compound, symmetry, case, lab value, theory, remark, result
Ga5AlN6, Cm, -, -, PBEsol, -, calculated Eg^dir 2.225 eV
PbGeCSe, No. 156, -, -, r2SCAN+rVV10, -, D(E) averaged from about 0.2 eV below to about 0.2 eV above EF 0.351 states/eV per atom; avg. Fermi velocity vF 8.071 10⁵ m/s
14H-SiC, -, -, volume 10.35 Å³/atom (diffraction), PBE, -, volume per atom 10.5 A^3/atom
SnPbCs2I6, No. 83, -, -, PET-OMat-S+D3(BJ) (machine-learned potential), -, volume per atom 47.2 A^3/atom
Ge3Sn3N8, P-6, -, -, PBE, -, volume per atom 14.7 A^3/atom
wurtzite AlP, P63mc, -, "AlP (F-43m): smallest direct gap 3.6 eV (298 K, at zone centre)", PBE0@PBE, -, calculated Eg^dir 3.945 eV
4H-Ge, No. 194, -, -, PBEsol, -, lowest zone-centre optic mode frequency (negative when imaginary) 46.28 cm⁻¹
EuIn2SiGe, I4mm, -, -, PBEsol, -, formation energy from the elements -0.22 eV per atom
GaP, No. 166, -, "GaP (zincblende, F-43m): band gap 2.27 eV (300 K, indirect)", HSE06@PBE, -, calculated energy band gap 1.43 eV
HfSi5C6, No. 156, -, -, PBE, -, direction-averaged hole mass mh (harmonic mean) 0.766 m_0
AuLaO2, No. 187, -, -, LDA, -, DOS at EF 0.297 states/eV per atom; avg. Fermi velocity vF 3.238 10⁵ m/s
antiperovskite Cr3GaN, Pm-3m, +1% biaxial strain in the (001) plane, -, PBEsol, -, mass density 7.278 g cm⁻³; avg. NN distance rNN 2.050 angstrom; shortest N nearest-neighbour distance 1.879 angstrom; longest center-to-vertex distance in the N coordination polyhedron 1.908 angstrom; lattice strain perpendicular to the (001) planes -0.526 %
ordered HfS1.25Te0.75, No. 8, -, -, PBEsol, -, calculated energy band gap 0.00 eV
Ga3Pd5, No. 55, -, "a = 5.42, b = 10.51, c = 4.03 Å (diffraction, on the paper's own axes)", PBE, -, mass density 10.23 g cm⁻³; avg. NN distance rNN 2.579 angstrom; unit-cell edge length a 5.542 angstrom; lattice constant b 10.74 angstrom; cell length c 4.043 angstrom; ⟨d⟩ from the Ga site to its 12 NNs 2.807 angstrom
Cd3SeTe2, P63mc, -, -, PBE, -, volume per atom 34.2 A^3/atom
Al2GaInSe6, No. 8, (001) in-plane biaxial strain of -1.2%, -, r²SCAN, -, electron effective mass m* 0.28 m_0
Al3InAs3Sb, No. 46, at the lattice parameters of GaAl3As3Sb, -, HSE06+D3(BJ), -, calculated Eg^dir 1.541 eV
ordered Cd0.5Zn0.5Se, No. 160, (0001) in-plane biaxial strain of +3%, -, PBEsol, -, lattice strain perpendicular to the (0001) planes -2.229 %
HgLa2, No. 194, -, -, LAK, -, D(E) averaged from about 0.2 eV below to about 0.2 eV above EF 1.135 states/eV per atom
wurtzite ZnSe, -, -, volume 22.39 Å³/atom (diffraction), LAK, -, volume per atom 23.8 A^3/atom
Pb2HfTiO6, P4/mmm, -, -, MACE-MPA-0 (machine-learned potential), without LO-TO splitting, top zone-centre optical mode 718 cm⁻¹
MoCr3O12, No. 107, pressurized to 6 GPa, -, PBEsol, doubtful, unit-cell edge length a 6.983 angstrom; cell length c 8.020 angstrom; mass density 3.770 g cm⁻³; avg. NN distance rNN 1.682 angstrom; mean first-shell distance ⟨R⟩ for the Cr site 1.817 angstrom
ordered Mg0.25Zn0.75O, No. 156, uniaxial strain ∥ [0001]: -2%, "Mg0.25Zn0.75O (alloy, wurtzite, P63mc): band gap 3.8 eV (film, 300 K, optical absorption)", LDA, -, calculated Eg^dir 1.188 eV
Os4Cu3CaO12, No. 204, -, -, PBE, -, D(E) averaged from about 0.4 eV below to about 0.4 eV above EF 0.752 states/eV per atom; spin polarization ratio near the Fermi energy 3.80 %; highest spin moment of any atom 0.547 Bohr magnetons
AlInSc2N4, No. 160, (0001) in-plane biaxial strain of +1%, -, PBEsol, -, unit-cell edge length a 3.164 angstrom; cell length c 30.44 angstrom; mass density 5.431 g cm⁻³; avg. NN distance rNN 2.198 angstrom; shortest Sc nearest-neighbour distance 2.217 angstrom; longest center-to-vertex distance in the Sc coordination polyhedron 2.244 angstrom
ZnLiP, No. 216, -, highest zone-centre phonon 363 cm⁻¹ (Raman scattering), PBE, without LO-TO splitting, top zone-centre optical mode 361 cm⁻¹
MnBaO3, No. 185, uniaxial strain ∥ [0001]: -0.5%, -, PBEsol, -, mean lateral strain ε_lat 0.036 %
B20 RuGe, P213, at 1.5 GPa, RuGe (P213) at ambient pressure: a = 4.847 Å (X-ray diffraction), r²SCAN, -, unit-cell edge length a 4.844 angstrom; mass density 10.15 g cm⁻³; avg. NN distance rNN 2.448 angstrom; shortest Ge nearest-neighbour distance 2.448 angstrom; longest center-to-vertex distance in the Ge coordination polyhedron 2.472 angstrom; volumetric strain -0.782 %
SiSn2GeO8, No. 35, -, -, LDA+U, -, volume per atom 10.3 A^3/atom
Bi5Sb3S12, Pm, on the lattice of Bi5Sb3Se12, -, PBE0@PBE, -, calculated Eg^dir 2.604 eV
ZrHfO4, P-4m2, on the lattice of ZrTiO4, -, HSE06, -, calculated Eg^dir 6.192 eV
VReTe4, -, sheet, -, r²SCAN, -, electron effective mass m* 0.80 m_0